Calculated properties

1. rhombohedral As3Se2SCl3 in R3: MACE-MPA-0+D3(BJ) (machine-learned potential) mean atomic volume 25.5 Å^3/atom
2. zinc-blende BP in F-43m: LDA mean atomic volume 11.3 Å^3/atom; vs observed: volume = 11.77 Å³/atom (diffraction)
3. orthorhombic LaYNiCu in Amm2: MACE-MPA-0 (machine-learned potential) mean atomic volume 22.5 Å^3/atom
4. rhombohedral AcCuF6 in R-3m: HSE06 mean atomic volume 12.7 Å^3/atom
5. tetragonal Mg4Cd4S4TeSe3 in I4/mmm: r2SCAN+D3(BJ) mean atomic volume 20.9 Å^3/atom
6. stannite Cu2HgSnS4: optB88-vdW mean atomic volume 22.4 Å^3/atom
7. rhombohedral Ca3Cu7Mg2 in R-3m: LDA mean atomic volume 16.2 Å^3/atom
8. tetragonal HfMoO4 in I41/amd: PBEsol mean atomic volume 10.3 Å^3/atom